Simulation summary

ilmenite cadmium metastannate [R-3] (+0.8% uniaxial strain along [0001]) was studied in GGA-PBEsol, where its volume per atom equals 13.1 Å³/atom.
TaTi3Si4 [Pmmm] was studied in GGA-PBEsol, where its volume per atom equals 14.5 Å³/atom.
Within GGA-PBE, GeSi2N4 [Cc] is found to have a volume per atom of 10.3 Å³/atom.
yttrium niobate (YNbO4) [P-4m2] was studied in GGA-PBE, where its volume per atom equals 11.7 Å³/atom. Measurements on YNbO4 (C2/c) find a volume of 12.22 Å³/atom (diffraction).
Within GGA-PBE, In2S3 [R-3] is found to have a volume per atom of 23.9 Å³/atom. In experiments on In2S3 (R-3c), the volume is 21.83 Å³/atom (diffraction).
cadmium phosphide (Cd3P2) [Pn-3m] was studied in MACE-MPA-0 (machine-learned potential), where its volume per atom equals 24.7 Å³/atom. Experimentally, Cd3P2 (Pn-3m) has a volume of 22.25 Å³/atom (diffraction).
Within GGA-PBEsol, α-PbO2-type tin dioxide [Pbcn] (remark: doubtful) is found to have a volume per atom of 12.0 Å³/atom. Experimentally, SnO2 (P42/mnm) has a volume of 11.92 Å³/atom (diffraction).
MnP-type nickel monosilicide (+2% biaxial strain in the (001) plane) was studied in GGA-PBE, where its volume per atom equals 12.5 Å³/atom. In experiments on unstrained NiSi (Pnma), the volume is 12.10 Å³/atom (diffraction).
Within rev-vdW-DF2, Al2SbCl [P-6m2] is found to have a volume per atom of 26.7 Å³/atom.
Within GFN1-xTB (tight binding), ZrPtSe4 [P-3m1] (+0.8% biaxial strain in the (0001) plane) (remark: doubtful: it relaxed to a cell whose proportions differ from the given one's by over 8%) is found to have a volume per atom of 21.3 Å³/atom.
PdNiAs [P-62m] was studied in PET-MAD-S 1.6 (machine-learned potential), where its volume per atom equals 13.8 Å³/atom.
Within PET-OMAD-S (machine-learned potential), rutile GeO2 [P42/mnm] is found to have a volume per atom of 9.4 Å³/atom. As measured, GeO2 (P42/mnm) has a volume of 9.20 Å³/atom (diffraction).
Within PET-OMAD-S (machine-learned potential), TaWC2 [Fd-3m] is found to have a volume per atom of 10.6 Å³/atom.
Within GGA-PBEsol, Be3ZnSe4 [R3m] is found to have a volume per atom of 18.3 Å³/atom.
Th2S3-type titanium(III) oxide (+2% biaxial strain in the (001) plane) was studied in GGA-PBE, where its volume per atom equals 9.4 Å³/atom. In experiments on unstrained Ti2O3 (R-3c), the volume is 10.44 Å³/atom (diffraction).
Hf3B2 [P6_3/mmc] was studied in PET-OMAD-S (machine-learned potential), where its volume per atom equals 16.6 Å³/atom.
Within GGA-PBE, Cs2PbSnBr6 [P4/mmm] (+1.2% biaxial strain in the (110) plane) is found to have a volume per atom of 42.9 Å³/atom.
Within r2SCAN meta-GGA, cubic perovskite lanthanum aluminate (+0.8% uniaxial strain along [111]) is found to have a volume per atom of 10.9 Å³/atom. In experiments on unstrained LaAlO3 (Pm-3m), the volume is 11.11 Å³/atom (diffraction).
Within GGA-PBEsol, RuPtS4 [Cmmm] (at 3 GPa) is found to have a volume per atom of 17.1 Å³/atom.
Within GGA-PBEsol, KPtS6I [P312] is found to have a volume per atom of 26.9 Å³/atom.
MgZn3O4 [P3m1] (-1.5% biaxial strain in the (0001) plane) was studied in PET-MAD-S 1.6 (machine-learned potential), where its volume per atom equals 11.6 Å³/atom.
Within GGA-PBEsol, Hf2Nb3SiCN3 [Imm2] is found to have a volume per atom of 12.2 Å³/atom.
InBN2 [Cm] was studied in PET-OMAD-S (machine-learned potential), where its volume per atom equals 10.1 Å³/atom.
Within BLYP, TiSi2O6 [C222] is found to have a volume per atom of 16.3 Å³/atom.